First-principles data

BiSbSeTe2, 2D slab | DFT-PBEsol (remark: doubtful) | ionization potential: 5.0 eV
Pb4SnSe4Te (Cm), Te_i⁰ center, cell size N_atoms = 30 | DFT-PBEsol | largest host-atom relaxation distance: 1.181 Å
ordered In0.2Al0.8 (I4/mmm), (110) surface plane, film thickness 4.2 Å | DFT-PBE | E_vac − E_F: 4.3 eV
MgZnBiSbN4 (I-4m2) | MACE-MPA-0 (machine-learned potential) | volume: 13 A^3/atom
TaP2 (C2/m), (100) surface, 7.7 Å film | DFT-PBEsol | calculated E_g: 0.0 eV
L10 NiCu, (110) surface plane, film thickness 14.0 Å | DFT-PBEsol | E_vac − E_F: 5.0 eV
Ti2AlN MAX phase, H_i⁰ center, cell size N_atoms = 32 | DFT-PBE | largest host-atom relaxation distance: 0.083 Å
ZrSnSe4 (P2/m) | DFT-PBEsol | density of states within about 0.2 eV of the Fermi energy: 0.246 states/eV per atom
ordered GaAs0.5Sb0.5, (11-20)-oriented slab, roughly 8 Å in thickness, a {110} face of the cubic parent, outermost arsenic substituted with phosphorus | PBEsol+D3(BJ) | ionization potential: 4.8 eV
rock-salt ScN (Fm-3m), C substituting for N, 1 in 16 | DFT (LDA) (remark: doubtful) | net magnetic moment of the simulation cell (spin only): 0.497 Bohr magnetons | highest spin moment of any atom: 0.107 Bohr magnetons
Ti2GeO6 (C2) | DFT-PBE | average ε_∞: 3.340 | mean long-wavelength refractive index: 1.828
GaAl2Sb3 (P3m1), (11-20) surface plane, film thickness 8.8 Å | DFT-PBE | mean nearest-neighbour distance: 2.683 Å | slab thickness d between the centres of the outermost atoms: 7.210 Å | shortest interatomic distance: 2.668 Å
Ge2STe (Pm), neutral Te vacancy, 32-atom cell, from the pure elements | DFT (LDA) | E_form: 1.7 eV
Zr2Ir (I4/mcm), (101) surface plane, film thickness 6.4 Å | DFT (LDA) (remark: doubtful: it includes the strain energy of another functional's geometry) | surface energy per unit area: 2.1 J/m²
ordered Sr0.5Ca0.5F2 (R-3m), (11-20) surface plane, film thickness 4.0 Å | PET-MAD-S 1.6 (machine-learned potential) | surface energy per unit area: 0.6 J/m²
berndtite (SnS2) (P-3m1), 2D slab, 1-layer slab | DFT (LDA) | effective mass of electrons: 0.37 m0
ordered Ge0.75Si0.25O2 (C2) | HSE06@PBE | calculated maximum gap around the Fermi energy: 5.494 eV | calculated HOMO-LUMO energy gap ΔE_HL: 5.494 eV
ordered WS1.5Se0.5 (Cm), 2D slab, 1-layer slab | DFT-PBE (remark: doubtful: it includes the strain energy of another functional's geometry) | energy of cleavage: -0.1 J/m²
rutile TiO2 (P42/mnm), (101) surface plane, film thickness 5.0 Å | AM05 | ionization potential: 6.8 eV; vs experimental value: TiO2 (P42/mnm): ionisation energy = 7.57 eV (single crystal, (001) face, UPS work function plus XPS valence-band edge)
ordered W0.5Mo0.5Te2 (Cm) | DFT (LDA) | calculated E_g: 0.7 eV
TiCo2Mn (Fm-3m) | DFT (LDA) (remark: doubtful) | density of states within about 0.4 eV of the Fermi energy: 0.756 states/eV per atom
ordered HfSe1.5Te0.5 (P3m1), As_Se center (site 3 of 3), site fraction 1/12 | rSCAN | density of states within about 0.4 eV of the Fermi energy: 0.188 states/eV per atom
Ni, Pd_Ni center, site fraction 1/27 | DFT-PBEsol | density of states within about 0.4 eV of the Fermi energy: 1.468 states/eV per atom | spin polarisation of the electronic states near the Fermi level: -70.51 % | net magnetic moment of the simulation cell (spin only): 17.74 Bohr magnetons | highest spin moment of any atom: 0.719 Bohr magnetons
SrCu2O2 (I41/amd), Co_Cu center, 12.5% Co-doped | DFT-PBEsol | lattice parameter a: 5.429 Å | c-axis length: 9.761 Å | average nearest-neighbor distance at the 2-coordinate dopant site: 1.784 Å | change in cell volume per atom: 0.186 %
ordered Ba0.75Sr0.25SnO2 (P1) | SevenNet-l3i5+D3(BJ) (machine-learned potential) | volume: 19 A^3/atom
HfSSe (P3m1), 2D slab, number of layers: 5 | SevenNet-0+D3(BJ) (machine-learned potential) | energy of cleavage: 0.5 J/m²
ScAl2N3 (P3m1), neutral Sc vacancy, 24-atom cell, from the pure elements | DFT-PBEsol | E_form: 9.4 eV
ordered InSe0.5S0.5 (P3m1), 2D slab, number of layers: 3 | HSE06@PBE | calculated minimum direct energy gap: 1.588 eV
MgReN2 (P63/mmc) | DFT-r2SCAN | lattice parameter a: 2.899 Å | c-axis length: 10.73 Å | density ρ: 10.14 g/cm³ | mean nearest-neighbour distance: 2.140 Å | shortest interatomic distance: 2.136 Å
beta-Co | DFT-PBEsol | density of states within about 0.4 eV of the Fermi energy: 1.148 states/eV per atom | spin polarisation of the electronic states near the Fermi level: -60.81 % | highest spin moment of any atom: 1.612 Bohr magnetons; vs experimental value: Co (cubic close-packed (fcc), nanocrystalline, Fm-3m): ordered moment = 1.8 μB (film, 21.6 nm, for Co, 300 K, SQUID magnetometry)
YSc4N5 (R-3m), V_N⁰ center (site 3 of 3), supercell size: 30 atoms, reference: pure elements | DFT-PBEsol | E_form: 3.2 eV
KNaBi2Hf4O12 (Pmm2) | SevenNet-l3i5 (machine-learned potential) | volume: 14 A^3/atom